Q: What does DFT (LDA) give for rutile MgF2 [P42/mnm] (remark: without LO-TO splitting)?
A: The top optical phonon is 525 cm-1.
In the lab, it shows a highest zone-centre phonon of 515 cm⁻¹ (polarized Raman scattering at room temperature).

Task: estimate the PET-OMAD, harmonic, on a structure that the potential relaxed and DFT didn't result for Ca12Al14O33 [I-4] (remark: without LO-TO splitting).
Answer: top optical phonon 904 cm-1

Q: What does BLYP give for spinel Co₃O₄ (remark: without LO-TO splitting)?
A: The top optical phonon is 605 cm-1.
In the lab, it shows a highest zone-centre phonon of 691 cm⁻¹ (spinel, 312 K, A1g, Raman-active modes only).

Q: What does r2SCAN+rVV10 give for Nb3Br8 [R-3m] (remark: without LO-TO splitting)?
A: The top optical phonon is 308 cm-1.
Experimentally, it has a highest zone-centre phonon of 310 cm⁻¹ (300 K, polarized Raman scattering).

Task: estimate the revPBE result for diamond (C) (remark: without LO-TO splitting).
Answer: top optical phonon 1281 cm-1
Experiment gives C (Fd-3m) a highest zone-centre phonon of 1331 cm⁻¹ (diamond, Raman).

Task: estimate the revPBE result for marshite (CuI) (remark: without LO-TO splitting).
Answer: top optical phonon 109 cm-1
Experiment gives CuI (F-43m) a highest zone-centre phonon of 133 cm⁻¹ (single crystal, 80 K, Raman).

Q: What does PBE+U give for Al2W3O12 [Pbcn] (remark: without LO-TO splitting)?
A: The top optical phonon is 1020 cm-1.

Task: estimate the DFT (LDA) result for Sn₄As₃ [R-3m, No. 166] (remark: without LO-TO splitting).
Answer: top optical phonon 168 cm-1
In the lab, Sn4As3 (R3m) shows a highest zone-centre phonon of 178 cm⁻¹ (single crystal, polarized Raman).

Task: estimate the r2SCAN0 result for spinel Ag₂MoO₄ (remark: without LO-TO splitting).
Answer: top optical phonon 937 cm-1
When it is measured, the highest zone-centre phonon is 872 cm⁻¹ (powder, 295 K, micro-Raman).

Task: estimate the rVV10 result for cubic perovskite KMgF₃ (remark: without LO-TO splitting).
Answer: top optical phonon 467 cm-1
As measured, it has a highest zone-centre phonon of 456.7 cm⁻¹ (single crystal, infrared reflectivity at room temperature).

Q: What does SCAN give for ZnCr2O4 [Fd-3m] (remark: without LO-TO splitting)?
A: The top optical phonon is 698 cm-1.
In the lab, ZnCr2O4 (Fd-3m) shows a highest zone-centre phonon of 688 cm⁻¹ (cubic spinel, single crystal, 300 K, Raman scattering).

Q: What does vdW-DF3-opt2 give for double perovskite Cs₂NaFeCl₆ [Fm-3m, No. 225] (remark: without LO-TO splitting)?
A: The top optical phonon is 283 cm-1.
As measured, Cs2NaFeCl6 (Fm-3m) has a highest zone-centre phonon of 299.7 cm⁻¹ (single crystal, 110 K, polarised Raman scattering).

Task: estimate the r2SCAN, harmonic result for GaP (remark: without LO-TO splitting).
Answer: top optical phonon 360 cm-1
As measured, GaP (F-43m) has a highest zone-centre phonon of 366 cm⁻¹ (300 K, infrared reflectivity).

Q: What does BLYP give for rock-salt TiN [Fm-3m] (remark: without LO-TO splitting)?
A: The top optical phonon is 469 cm-1.

Q: What does DFT-PBE give for ZnMn2O4 [I41/amd] (remark: without LO-TO splitting)?
A: The top optical phonon is 637 cm-1.
In the lab, ZnMn2O4 (I41/amd) shows a highest zone-centre phonon of 679 cm⁻¹ (tetragonal spinel, ceramic, 300 K, micro-Raman scattering).

Q: What does OFR2 give for BiCu3S3 [P212121] (remark: without LO-TO splitting)?
A: The top optical phonon is 353 cm-1.
As measured, BiCu3S3 (P212121) has a highest zone-centre phonon of 331 cm⁻¹ (film, Raman).